Compound, Space group, System, measured, Theory, Cell volume per atom [Å³ per atom]
HfTiAl3C4, "P-6m2, hexagonal", -, -, PBEsol, 11
MnPTe3, "C2/m, monoclinic", -, -, LDA, 25
LiInBr2I2, "P2/m, monoclinic", -, -, PET-OMAD-S+D3(BJ) (machine-learned potential), 28
ordered GaP0.25As0.75, "Pm, monoclinic", -, -, GFN1-xTB (tight binding), 24
cubic V4GaS8, -, -, volume = 17.34 Å³/atom (diffraction), SevenNet-0 (machine-learned potential), 18
Cr3SnO8, "C2/m, monoclinic", -, -, LDA, 10
germanium(II) sulfide (GeS), "Cmcm, orthorhombic", -, GeS (Pnma): volume = 20.48 Å³/atom (diffraction), rev-vdW-DF2, 20
Ca2TiPtO6, "C2/m, monoclinic", (010) plane strained biaxially by -1%, -, MACE-MPA-0+D3(BJ) (machine-learned potential), 11
ZrTi7Co8, I4/mmm, -, -, PBE, 14
LiFeNbO4, Imma, -, -, LDA, 11
body-centered cubic gold, -, -, "Au (Fm-3m): volume = 16.88 Å³/atom (293 K, diffraction)", MACE-MPA-0 (machine-learned potential), 18
ordered CdSe0.25S0.75, "Pm-3m, cubic", -, -, PBEsol, 20
CaCdAsI, "Pmm2, orthorhombic", under 1 GPa, -, PBE, 38
L12 AuAg3, Pm-3m, -, -, CHGNet 0.3.0 (machine-learned potential), 18
Ba2CaHf3O9, Cmmm, -, -, MACE-MPA-0 (machine-learned potential), 15
InNaO, "P4/mmm, tetragonal", -, -, PBEsol, 17
WMoS2Se2, "R3m, rhombohedral", under 1 GPa, -, CHGNet 0.3.0+D3(BJ) (machine-learned potential), 18
ordered MgTe0.75S0.25, "Cm, monoclinic", -, -, r2SCAN+rVV10, 30
CoNiSi4, "C2/m, monoclinic", (001) plane strained biaxially by -0.8%, -, PBEsol, 13
Nb3AsP2, "Cm, monoclinic", (001) plane strained biaxially by +2.25%, -, PBE, 17
ZrWN2, "P3m1, trigonal", -, -, r²SCAN, 11
CdHg3Zn2Se6, "P3m1, trigonal", -, -, PBEsol, 27
PbCdTe2, "R-3m, rhombohedral", -, -, MACE-MPA-0 (machine-learned potential), 32
MgMn6P4, "Amm2, orthorhombic", -, -, PBE, 12
K2BiAsSnS6, P3, +1% biaxial strain in the (0001) plane, -, LDA, 26
chalcopyrite cadmium tin diarsenide, -, -, -, LDA, 27
Hf4CN3, "I4/mmm, tetragonal", -, -, MACE-MPA-0 (machine-learned potential), 12
Cu2GaAlS4, "I-4, tetragonal", -, -, PET-OMat-S (machine-learned potential), 19
GdYV2O8, "I-4m2, tetragonal", -, -, PBE, 14
zirconium chloride (ZrCl4), "P2/c, monoclinic", under uniaxial strain of +1.2% in the [100] direction, unstrained ZrCl4 (P2/c): volume = 27.82 Å³/atom (diffraction), PBE+D3(BJ), 28
lanthanum aluminum oxide (LaAlO3), "I4/mcm, tetragonal", under uniaxial strain of +3% in the [001] direction, unstrained LaAlO3 (Pm-3m): volume = 11.08 Å³/atom (diffraction), RPBE, 12
PbGe, "I-4m2, tetragonal", -, -, LDA, 24